First-principles data

formula	symmetry	system	method	remark	result	experiment
YLuSc₂O₆	R3, No. 146	-	HSE06	-	computed max. energy gap near EF 6.289 eV; computed HOMO-LUMO energy gap ΔEHL 6.289 eV	-
NaCrSe₂	P3̄m1, No. 164	neutral selenium self-interstitial (Seᵢ), calculated in a cell of 36 atoms	TASK	-	computed max. energy gap near EF 0.690 eV; computed HOMO-LUMO energy gap ΔEHL 0.690 eV	-
ilmenite-type magnesium metagermanate	R3̄, No. 148	lutetium incorporated on the magnesium sublattice (Lu_Mg), 1/8 substitution	HSE06	-	computed max. energy gap near EF 5.196 eV; computed HOMO-LUMO energy gap ΔEHL 0.000 eV	undoped MgGeO3 (Pbca): optical gap 5.68 eV (polycrystal, 295 K, diffuse reflectance)
Hf₂ZrTi₂S₁₀	P3m1, No. 156	-	rVV10	-	computed max. energy gap near EF 0.261 eV; computed HOMO-LUMO energy gap ΔEHL 0.261 eV	-
B-tantalum(V) oxide	-	iridium incorporated on the tantalum sublattice (Ir_Ta), 1/8 substitution	HSE06	-	computed max. energy gap near EF 1.755 eV; computed HOMO-LUMO energy gap ΔEHL 1.755 eV; net spin magnetic moment per cell 2 Bohr magnetons	undoped Ta2O5 (phase not stated): band gap 4.0 eV (approximate)
ZrTiNi₂Ge₂	R3m, No. 160	niobium incorporated on the zirconium sublattice (Nb_Zr), 1/4 substitution	HSE06	-	computed max. energy gap near EF 0.790 eV; computed HOMO-LUMO energy gap ΔEHL 0.000 eV	-
KAgCdS₂	P2/c, No. 13	-	LDA	-	computed max. energy gap near EF 1.751 eV; computed HOMO-LUMO energy gap ΔEHL 1.751 eV	KAgCdS2 (alloy, P-3m1): band gap 1.92 eV (diffuse reflectance)
Ag₂CuTaTe₄	P4̄2m, No. 111	cadmium incorporated on the copper sublattice (Cd_Cu), 1/4 substitution	HSE06	-	computed max. energy gap near EF 1.769 eV; computed HOMO-LUMO energy gap ΔEHL 0.000 eV	-
Cd3Zn3Se5Te	Cm	neutral Te-on-Se antisite (site 2 of 5), 36-atom cell	r2SCAN+rVV10	-	computed max. energy gap near EF 1.175 eV; computed HOMO-LUMO energy gap ΔEHL 1.175 eV	-
Zn4SSe3	Cm	-	rVV10+U	-	computed max. energy gap near EF 1.428 eV; computed HOMO-LUMO energy gap ΔEHL 1.428 eV	-
TiSi₂C₃	Cm, No. 8	neutral carbon vacancy defect (Vac_C) (site 4 of 6), calculated in a cell of 48 atoms	ωB97X	-	computed max. energy gap near EF 5.453 eV; computed HOMO-LUMO energy gap ΔEHL 5.453 eV; net spin magnetic moment per cell 2 Bohr magnetons; largest local magnetic moment (spin contribution) 0.570 Bohr magnetons	-
CsInBr₃	R3̄, No. 148	aluminum incorporated on the indium sublattice (Al_In) (site 1 of 2), 1/6 substitution	HSE06	-	computed max. energy gap near EF 1.656 eV; computed HOMO-LUMO energy gap ΔEHL 1.656 eV	-
Hf₃ZrS₆Se₂	Pm, No. 6	neutral sulfur self-interstitial (Sᵢ), calculated in a cell of 24 atoms	HSE06+D3(BJ)	-	computed max. energy gap near EF 1.464 eV; computed HOMO-LUMO energy gap ΔEHL 1.464 eV	-
strontium lutetium oxide	Cmcm, No. 63	neutral lutetium-on-strontium antisite defect (Lu_Sr), calculated in a cell of 28 atoms	HSE06	-	computed max. energy gap near EF 4.340 eV; computed HOMO-LUMO energy gap ΔEHL 0.000 eV	-
α-dimagnesium tricarbide	-	silver incorporated on the magnesium sublattice (Ag_Mg), 1/16 substitution	BEEF-vdW	doubtful: the moment doesn't fit the electron count, so bands are partly filled on this k-mesh	computed max. energy gap near EF 1.538 eV; computed HOMO-LUMO energy gap ΔEHL 0.000 eV	-
BaSn2O3	C2/c	As substituting for O (site 2 of 2), 1 in 18	HSE06	-	computed max. energy gap near EF 0.743 eV; computed HOMO-LUMO energy gap ΔEHL 0.380 eV; net spin magnetic moment per cell 1 Bohr magnetons; largest local magnetic moment (spin contribution) 0.238 Bohr magnetons	-
TiPtS₃Se	Cm, No. 8	neutral platinum vacancy defect (Vac_Pt), calculated in a cell of 36 atoms	rev-vdW-DF2	-	computed max. energy gap near EF 0.436 eV; computed HOMO-LUMO energy gap ΔEHL 0.436 eV	-
magnesium dicarbide	P4₂/mnm, No. 136	rhenium incorporated on the magnesium sublattice (Re_Mg), 1/16 substitution	r2SCAN0	-	computed max. energy gap near EF 2.990 eV; computed HOMO-LUMO energy gap ΔEHL 2.990 eV; net spin magnetic moment per cell 1 Bohr magnetons; largest local magnetic moment (spin contribution) 0.588 Bohr magnetons	-
tantalum(IV) chloride	C2/m, No. 12	neutral tantalum self-interstitial (Taᵢ), calculated in a cell of 40 atoms	r2SCAN	-	computed max. energy gap near EF 0.476 eV; computed HOMO-LUMO energy gap ΔEHL 0.000 eV	-
Mg₃MnN₃	P3̄, No. 147	-	PBEsol+U	-	computed max. energy gap near EF 0.820 eV; computed HOMO-LUMO energy gap ΔEHL 0.820 eV	-
LiNbO3-type zinc metatitanate	-	zirconium incorporated on the zinc sublattice (Zr_Zn), 1/8 substitution	HSE06	-	computed max. energy gap near EF 3.446 eV; computed HOMO-LUMO energy gap ΔEHL 0.000 eV; net spin magnetic moment per cell 2 Bohr magnetons; largest local magnetic moment (spin contribution) 0.447 Bohr magnetons	undoped ZnTiO3 (R-3): band gap 3.06 eV
Mo₂S₂SeTe	R3m, No. 160	-	HSE06	-	computed max. energy gap near EF 0.879 eV; computed HOMO-LUMO energy gap ΔEHL 0.879 eV	-
majindeite (Mg₂Mo₃O₈)	-	gallium incorporated on the molybdenum sublattice (Ga_Mo), 1/6 substitution	HSE06	doubtful: a label or description may not fit the structure that was computed	computed max. energy gap near EF 0.509 eV; computed HOMO-LUMO energy gap ΔEHL 0.000 eV	-
Ta₂VO₆	C2/m, No. 12	neutral vanadium vacancy defect (Va_V), calculated in a cell of 36 atoms	GW (G0W0@r2SCAN)	doubtful	computed max. energy gap near EF 2.291 eV	-